First-principles data

| formula | symmetry | case | functional | remark | volume [Å³/atom] | experimental value |
|---|---|---|---|---|---|---|
| Hg3Ag | Pmm2 | - | SevenNet-l3i5 (machine-learned potential) | doubtful: it relaxed to a cell whose proportions differ from the given one's by over 8% | 24 | - |
| high quartz (silicon dioxide) | - | +0.8% [0001] uniaxial strain | optB88-vdW | - | 14 | unstrained SiO2 (P6222): volume = 13.23 Å³/atom (diffraction) |
| tetragonal Cu₃Ni₄ | I4/mmm | +1.5% biaxial strain parallel to (001) | MACE-MPA-0 (machine-learned potential) | - | 12 | - |
| Hg2Zn2S3Se | R3m | - | Stillinger-Weber (force field) | - | 23 | - |
| tetragonal AuPt₉Sn₂ | P4/mmm | +2% biaxial strain parallel to (001) | HSE06 | - | 16 | - |
| Ti3Mo2 | R-3m | - | r2SCAN | - | 16 | - |
| tetragonal Ga₂In | I4/mmm | - | HSE06 | doubtful: it relaxed to a cell whose proportions differ from the given one's by over 8% | 21 | - |
| rhombohedral Cu₃S₃TaTe | R3m | -1% [1-100] uniaxial strain | PBEsol | - | 21 | - |